DFT results

formula	symmetry	case	functional	remark	result	lab value
monoclinic CuAu₃Ag₈	C2/m	-	PBEsol	doubtful: the cell and its end members may not have kept one structure	energy of mixing from AuAg2 and CuAg2 in the Immm structure 6.693 meV/atom	-
TaNiCuAl	F-43m	-	PBEsol+DMFT	-	largest lasting moment of a d shell in the paramagnet 0.032 μB; largest instantaneous moment of a d shell 1.017 μB; mass enhancement of the quasiparticles 1.092	-
BaZrN2	I-42d	-	HSE06	-	computed smallest direct gap 3.158 eV	BaZrN2 (P4/nmm): smallest direct gap = 1.99 eV (298 K, diffuse reflectance)
Ta3W3N4	P4mm	-	v2-sregTM	-	density of states within about 0.2 eV of the Fermi level 0.278 states/eV per atom	-
HgMg3Se3Te	P3m1	-1.2% biaxial strain in the (11-20) plane	PBEsol	-	energy relative to the unstrained cell 1.368 meV/atom; mean in-plane stress, positive in tension -0.628 GPa	-
K2YO6I	Fm-3m	+2% biaxial strain in the (001) plane	r²SCAN+rVV10	-	computed smallest direct gap 2.881 eV	-
Sn4Si5Ge	Imm2	-	r²SCAN+rVV10	-	volume 26 Å³/atom	-
tetragonal YScIn₂N₄	P4mm	biaxial ε∥ = +2%, (001) plane	HSE06	-	computed smallest direct gap 1.766 eV; energy relative to the unstrained cell 8.781 meV/atom; mean in-plane stress, positive in tension 5.260 GPa	-